Simulation summary

crystal & space group & system & theory & remark & result & expt. \\
\hline
W2AlInS8 & Cm, monoclinic & - & r2SCAN meta-GGA & - & threshold energy for strong absorption (10 per micrometer) 1.193 eV; reflectance (589 nm) 41.17 %; real part of the complex refractive index at 589 nm 3.299; k at 589 nm 1.988; real part of the complex refractive index at 193 nm 2.240; k at 193 nm 1.661 & - \\
Sc3S2 & R-3m, rhombohedral & - & DFT (PBEsol) & - & DOS within ~0.2 eV of E_F 0.956 states/eV per atom & - \\
Sn4TeS7 & P3m1 & +3% biaxial strain in the (0001) plane & rVV10 & - & softest optical mode frequency at q = 0 (negative if unstable) 60.65 cm⁻¹ & - \\
TiPdGe & P-62m, hexagonal & uniaxial strain ε = +1.6% along [0001] & r2SCAN meta-GGA & - & V/N 16 Å^3/atom & unstrained TiPdGe (P-62m): volume = 15.52 Å³/atom (293 K, diffraction) \\
Mg2MnSe3 & Imm2, orthorhombic & - & BEEF-vdW & doubtful & harmonic mean of the directional hole effective masses 0.502 m_e & - \\
SbTlF6 & R-3, rhombohedral & - & r2SCAN meta-GGA & doubtful: two programs disagree under PBEsol & unit-cell parameter a 5.574 angstrom & a = 7.67 Å (powder X-ray diffraction) \\
V3RhPt4 & Amm2, orthorhombic & external pressure of 8 GPa & vdW-DF-cx & - & DOS within ~0.2 eV of E_F 0.998 states/eV per atom & - \\
CaZn2O3 & P3m1, trigonal & - & HSE06@PBE & - & calculated energy band gap 2.9 eV & - \\
RuCu3Al3 & R3m, rhombohedral & - & r2SCAN+SOC & - & DOS within ~0.2 eV of E_F 0.519 states/eV per atom & - \\
UPt4Cu & F-43m & - & DFT (PBEsol) & without LO-TO splitting & ω_max(Γ) 290 cm⁻¹ & - \\
KAg2PCl6 & R3, rhombohedral & +1% (0001) biaxial strain & vdW-DF2 & - & average electron effective mass 0.84 m_e & - \\
BaAuAg & C2/m, monoclinic & - & SevenNet-l3i5 (machine-learned potential) & - & formation energy per atom -0.5 eV atom⁻¹ & - \\
In2Ga2N3As & R3m, rhombohedral & - & vdW-DF-C09 & - & DOS within ~0.2 eV of E_F 0.089 states/eV per atom & - \\
Ir2CuAl4 & R-3m & - & mBEEF & doubtful: it includes the strain energy of another functional's geometry & formation energy per atom -0.8 eV atom⁻¹ & - \\
BiNS2F6 & Cmmm, orthorhombic & - & G0W0+BSE & - & binding energy E_bind of the lowest momentum-direct exciton 3.059 eV; first bright exciton energy E_X 4.542 eV & - \\
AgInGa5 & P4/mmm, tetragonal & +1.2% (110) biaxial strain & DFT-LDA & - & DOS within ~0.2 eV of E_F 0.368 states/eV per atom & - \\
CoNiV2Sb4 & P-3m1, trigonal & - & vdW-DF3-opt2 & - & DOS within ~0.2 eV of E_F 0.782 states/eV per atom & - \\
MgZnPbCrO6 & R3, rhombohedral & - & HSE06 hybrid DFT & - & calculated energy band gap 1.3 eV & - \\
Ge3Sn2SeTe4 & Imm2, orthorhombic & +2% (001) biaxial strain & SevenNet-l3i5 (machine-learned potential) & - & elastic strain energy 5.825 meV/atom; mean in-plane normal stress in the tension-positive convention 1.577 GPa & - \\
BaSrMg2Ag2 & Cmmm & - & MVS & - & DOS within ~0.4 eV of E_F 0.666 states/eV per atom & - \\
Pd7Pb & Fm-3m & - & DFT (PBEsol) & - & DOS within ~0.2 eV of E_F 1.276 states/eV per atom; Voigt–Reuss–Hill shear modulus 44.41 GPa; Young's modulus (Voigt–Reuss–Hill average) 123.2 GPa; single-crystal elastic constant C11 211.6 GPa; single-crystal elastic constant C12 166.1 GPa; single-crystal elastic constant C44 69.34 GPa & - \\
BaYSe2H & P4/mmm, tetragonal & cell parameters taken from BaYSe2F & DFT (PBEsol) & - & bulk modulus 47 GPa & - \\
In6N5As & P31m, trigonal & - & PET-OMAD-S (machine-learned potential) & - & V/N 17 Å^3/atom & - \\
CaAuGa3 & I4mm, tetragonal & - & DFT (PBEsol) & - & bulk modulus 70 GPa & - \\